| Formula | Symmetry | Case | Method | Remark | Result | lab value |
|---|---|---|---|---|---|---|
| Y₂Mn₃NiGe₄ | C222 | - | DFT-PBEsol | - | total magnetic moment per atom 0.51 Bohr magnetons per atom | - |
| TiV₂C₂ | R-3m | - | OFR2 | - | average DOS within approximately ±0.2 eV of the Fermi level 0.343 states/eV per atom | - |
| Ca₃N₂ (tricalcium dinitride) | R-3c | - | DFT-PBEsol | - | volume 17.7 Å^3/atom | - |
| ilmenite lithium metaniobate | - | (11-20) in-plane biaxial strain of +2% | DFT-r2SCAN | - | calculated energy gap 4.35 eV | unstrained LiNbO3 (trigonal, R3c): band gap 4.2 eV (single crystal) |
| Sc6OsRu3Au2 | I4mm | - | DFT-PBEsol | - | heat of formation -0.66 eV per atom | - |
| KLiSe | P4/nmm | - | PET-OMat-S (machine-learned potential) | - | volume 24.9 Å^3/atom | volume 24.62 Å³/atom (diffraction) |
| Li₂Au₂SnPbO₄ | C2 | - | DFT-r2SCAN | - | effective mass of electrons 0.41 mₑ | - |
| YSc₂AlN₄ | R-3m | - | AM05 | doubtful: it includes the strain energy of another functional's geometry | heat of formation -1.82 eV per atom | - |
| Al₈N₅P₃ | P3m1 | - | DFT-PBEsol | - | calculated energy gap 0.00 eV | - |
| PbHgSnS₃ | P3m1 | - | N12 | doubtful: the gap is so narrow that the bands may be crossed or inverted | calculated lowest direct band-gap energy E_dir 0.623 eV | - |
| NaLi₂Ce₃S₆ | C2/m | - | PET-OMat-S (machine-learned potential) | - | aggregate shear-wave velocity V_S 2.359 km/s; θ_D from elastic constants 273.1 K | - |
| ordered CdSn₀.₅Si₀.₅Bi₂ | I-4 | - | DFT (LDA) | - | θ_D from elastic constants 155.3 K | - |